Computed values

We ran HSE06 on CdO3Sn in P2_1/m (under uniaxial strain of -2.25% in the [010] direction, other dimensions fixed) and found that its calculated smallest valence-to-conduction band gap at the same k-point is 2.490 eV. In the lab, unstrained CdO3Sn (Pnma) shows an optical gap of 3.0 eV (at an unstated temperature).

We ran r2SCAN on B4Fe in Pnnm and found that its bulk elastic modulus is 287 GPa. As measured, it has a bulk modulus of 252 GPa (orthorhombic Pnnm, 300 K, single crystal X-ray diffraction in diamond anvil cell).

We ran AM05 on LiAgCl2 in P-4m2 and found that its Debye temperature from elastic constants is 158.5 K.

We ran sX-LDA on RhScZn4 in F-43m and found that its calculated smallest valence-to-conduction band gap at the same k-point is 0.641 eV.

When hexagonal B2Nb (sheared by +2.4% between the [11-20] and [0001] axes) is calculated with MACE-MPA-0 (machine-learned potential) (remark: without LO-TO splitting), the top zone-centre optical mode is 761 cm⁻¹.

We ran PET-OMAD-S+D3(BJ) (machine-learned potential) on Ca3CdO4 in Pmmm (-1.5% (001) biaxial strain) and found that its strain energy per atom is 4.580 meV per atom and its direction-averaged in-plane stress σip (positive for tension) is -3.812 GPa.

We ran HSE06 on CSi5Sn2 in P-42m and found that its calculated band gap is 0.00 eV.

When ordered Mg0.5Zn0.5BeS2 in P-42m (-1% (001) biaxial strain) is calculated with HSE06, the calculated smallest valence-to-conduction band gap at the same k-point is 4.153 eV, the strain energy per atom is 1.285 meV per atom and the direction-averaged in-plane stress σip (positive for tension) is -1.185 GPa.

When NiSe2 in P-3m1 is calculated with HSE06+D3(BJ), the DOS within ~0.4 eV of EF is 0.331 states/eV per atom.

When SSnTe in P-6m2 (constrained to the TiSTe lattice) is calculated with r²SCAN+rVV10, the DOS within ~0.2 eV of EF is 0.365 states/eV per atom.

When CNRuTi3 in Imm2 is calculated with HSE06 (remark: doubtful: it includes the strain energy of another functional's geometry), the formation energy per atom is -0.83 eV atom⁻¹.

We ran PBEsol on AlGa4N6Y in P3m1 and found that its V/N is 12.2 Å³ per atom.

We ran MN15-L on Au8Cr in I4/mmm and found that its magnetic moment per atom is 0.51 μ_B/atom.

When Zr3N4 in R-3m is calculated with HSEsol, the calculated band gap is 1.86 eV. Experimentally, Zr3N4 (cubic Th3P4 type, I-43d) has a band gap of 1.6 eV (direct; spectroscopy combined with theory, soft X-ray spectroscopy).

When Se2SnZn in Pmmn is calculated with HSE06, the calculated band gap is 0.47 eV.

We ran r2SCAN on Fe3MoSi2 in P4/mmm (under uniaxial strain of +1.6% in the [001] direction, other dimensions fixed) (remark: without LO-TO splitting) and found that its top zone-centre optical mode is 449 cm⁻¹.

We ran r²SCAN+SOC on AgCoIrNi in Pmm2 and found that its calculated band gap is 0.00 eV.

We ran HSE06 on ordered Hf0.5Zr2.5Rh2Cu in I4mm and found that its calculated band gap is 0.00 eV.

We ran LDA on BiO2S2Sb in Cmcm (remark: doubtful: the cell and its end members may not have kept one structure) and found that its alloy formation enthalpy from the I4/mmm parent compounds BiSO and SbSO is -8.581 meV per atom.

When LaZrZn2Sb2 in P-3m1 is calculated with PBEsol (remark: without LO-TO splitting), the top zone-centre optical mode is 211 cm⁻¹.

We ran GFN1-xTB (tight binding) on In2GaP3 in P3m1 (-0.75% biaxial strain in the (0001) plane) and found that its strain energy per atom is 1.149 meV per atom and its direction-averaged in-plane stress σip (positive for tension) is -0.994 GPa.

When Ga3Al2N2As3 in I-4m2 is calculated with r2SCAN, the lowest zone-center optical phonon frequency (negative if imaginary) is 66.82 cm⁻¹.

When Ca2Na2SeTeF2 in P4mm is calculated with HISS, the lowest zone-center optical phonon frequency (negative if imaginary) is 53.46 cm⁻¹.

When LaPt2Y in Amm2 (+1.6% (001) biaxial strain) is calculated with MACE-MPA-0 (machine-learned potential) (remark: without LO-TO splitting), the top zone-centre optical mode is 133 cm⁻¹.

We ran PET-MAD-S 1.6 (machine-learned potential) on AuCaZn2 in R3m and found that its elastic modulus C44 is 18.25 GPa, its isotropic Poisson ratio (VRH) is 0.306, its speed of sound (longitudinal, polycrystalline) is 3.347 km s⁻¹, its transverse wave speed cT in a polycrystalline solid is 1.769 km s⁻¹ and its Debye temperature from elastic constants is 213.7 K.

When Ni4SbZn in C2/m is calculated with r2SCAN, the lowest zone-center optical phonon frequency (negative if imaginary) is 60.11 cm⁻¹.

When AsBi3Se6 in R3m is calculated with r²SCAN+D3(BJ), the electron effective mass m* is 0.22 mₑ.

We ran PBEsol on ordered AuIn0.5Al0.5SSe in C2 and found that its formation energy per atom is -0.40 eV atom⁻¹.

We ran HSE06+D3(BJ) on ordered PbCaI0.5Br3.5 in Cm (remark: without LO-TO splitting) and found that its top zone-centre optical mode is 221 cm⁻¹.

When Ge3Si11 in I-4m2 (constrained to the Sn3Si11 lattice) is calculated with r2SCAN, the average nearest-neighbour interatomic distance is 2.453 Å and the average Ge-site bond length (4 nearest neighbors) is 2.480 Å.

When alpha-Ga4GeO8 in C2/m is calculated with PBEsol, the relative permittivity εr (electronic contribution, averaged over directions) is 3.981 and the directionally averaged long-wavelength refractive index is 1.995.

When As2In4NP in R3m (+1% [1-100] uniaxial strain) is calculated with r2SCAN, the V/N is 24.5 Å³ per atom.